Crystal & Symmetry & System & measured & Method & Remark & Vacuum work function [eV] \\
\hline
D023 zirconium trialuminide & I4/mmm, #139 & (100) slab, d$_{slab}$ = 10.0 Å & ZrAl3 (phase not stated): work function = 3.31 eV (1400 K, approximate) & PBE & - & 3.96 \\
hexagonal Pt$_{3}$In$_{2}$ & P6$_{3}$/mmc, #194 & (0001) slab, d$_{slab}$ = 20.6 Å & - & PBE & - & 4.83 \\
trigonal ordered Hf$_{0.5}$Ti$_{0.5}$N & P$\bar{3}$m1, #164 & (10$\bar{1}$0) slab, d$_{slab}$ = 7.9 Å & - & r2SCAN & - & 4.09 \\
Sc2BC2 & - & (110) film, about 9 Å thick, with Li for the outermost Sc & - & PBE & - & 4.74 \\
Na4IrO4 & I4/m & (001) surface, 7.0 Å film & - & PBE & - & 3.28 \\
CrSb (chromium monoantimonide) & - & film with its surfaces parallel to the (10$\bar{1}$0) planes, t ≈ 10 Å, outermost Sb atoms replaced with P & - & PBE & - & 4.61 \\
tetragonal Hf$_{2}$Pd & I4/mmm, #139 & (100) slab, d$_{slab}$ = 9.8 Å & - & BLYP & - & 2.81 \\
ZrB$_{2}$ (zirconium boride) & - & film with its surfaces parallel to the (11$\bar{2}$0) planes, t ≈ 9 Å, outermost Zr atoms replaced with Ti & - & r2SCAN+rVV10 & - & 4.65 \\
C40 tantalum digermanide & - & (0001) slab, d$_{slab}$ = 6.7 Å & - & PBE & - & 4.51 \\
OsRuB4 & Pmm2 & (110) surface, 9.7 Å film & - & PBEsol & - & 5.47 \\
tetragonal Al$_{3}$Sn & I4/mmm, #139 & (100) slab, d$_{slab}$ = 8.5 Å & - & PBEsol & - & 4.31 \\
HfSnS2Se2 & Cm & sheet, 1 layer & - & PBEsol & doubtful & 6.05 \\
orthorhombic ZrNiGe$_{2}$ & Pmn2$_{1}$, #31 & (100) slab, d$_{slab}$ = 3.9 Å & - & PBE & - & 4.44 \\
tetragonal tungsten silicide & - & (100) slab, d$_{slab}$ = 8.1 Å & WSi2 (I4/mmm): work function = 4.62 eV & WC & - & 5.03 \\
orthorhombic AgCu$_{2}$Sn & Pmn2$_{1}$, #31 & (100) slab, d$_{slab}$ = 8.9 Å & - & PBEsol & - & 4.59 \\
cubic ordered LiMg$_{0.5}$Cd$_{0.5}$ & Fm$\bar{3}$m, #225 & (110) slab, d$_{slab}$ = 9.5 Å & - & PBE & - & 3.49 \\
C49 zirconium disilicide & - & (001) slab, d$_{slab}$ = 5.5 Å & ZrSi2 (Cmcm): work function = 3.8 eV (298 K) & PBEsol & - & 4.31 \\
TaNbC2 & R-3m & (11-20) surface, 6.3 Å film & - & PBE & - & 4.19 \\
cubic Cu$_{3}$Ni & Pm$\bar{3}$m, #221 & (111) slab, d$_{slab}$ = 6.1 Å & - & PBEsol & - & 5.06 \\
monoclinic Na$_{2}$CoGaO$_{4}$ & C2/m, #12 & (010) slab, d$_{slab}$ = 4.4 Å & - & vdW-DF-cx & - & 3.14 \\
orthorhombic MnCo$_{2}$Au & Pmm2, #25 & (110) slab, d$_{slab}$ = 6.4 Å & - & PBE & - & 4.65 \\
rock-salt TiC & Fm-3m & (001) surface, 8.6 Å film & work function = 3.8 eV ((001) face, experiment quoted from Oshima et al.) & PBE & - & 4.43 \\
tetragonal VAl & P4/mmm, #123 & (110) slab, d$_{slab}$ = 11.3 Å & - & PBE & - & 4.26 \\
TaNbC & - & film with its surfaces parallel to the (11$\bar{2}$0) planes, t ≈ 9 Å, outermost Ta atoms replaced with W & - & PBEsol & - & 3.81 \\
AlGa5Se3S3 & - & neutral Ga vacancy (next to 1 Al, 2 S and 1 Se) in a sheet, 36-atom cell & - & PBEsol & doubtful & 5.68 \\
WC-type niobium mononitride & - & (11$\bar{2}$0) slab, d$_{slab}$ = 7.3 Å & NbN (phase not stated): work function = 3.92 eV & rev-vdW-DF2 & - & 4.33 \\
CoSi (cobalt monosilicide) & - & film with its surfaces parallel to the (110) planes, film thickness ~10 Å & - & PBE & - & 4.83 \\
hexagonal HfWN$_{2}$ & P$\bar{6}$m2, #187 & (11$\bar{2}$0) slab, d$_{slab}$ = 7.4 Å & - & PBE & - & 4.21 \\
corundum-type titanium sesquioxide & - & (0001) slab, d$_{slab}$ = 9.3 Å & Ti2O3 (R-3c): work function = 3.9 eV (single crystal, (10-12) face, UHV cleaved) & PBEsol & - & 3.18 \\
rhombohedral Ca$_{2}$N (calcium subnitride) & R$\bar{3}$m, #166 & (11$\bar{2}$0) slab, d$_{slab}$ = 8.9 Å & Ca2N (R-3m): work function = 3.5 eV (photoemission) & PBEsol & - & 2.36 \\
monoclinic ordered PtGe$_{0.5}$Si$_{0.5}$ & P2$_{1}$, #4 & (001) slab, d$_{slab}$ = 5.4 Å & - & PBEsol & - & 4.82 \\
tetragonal TaSi$_{2}$ (tantalum disilicide) & I4/mmm, #139 & (101) slab, d$_{slab}$ = 9.1 Å & TaSi2 (P6222): work function = 4.71 eV (298 K) & PBE & - & 4.79 \\